Computed values

compound	space group	method	volume per atom [Å³ per atom]	experiment
YMgPt2Sn	P3m1	DFT-PBE	21.7	-
cubic spinel cadmium indium oxide	-	r2SCAN+U	13.9	volume 13.75 Å³/atom (diffraction)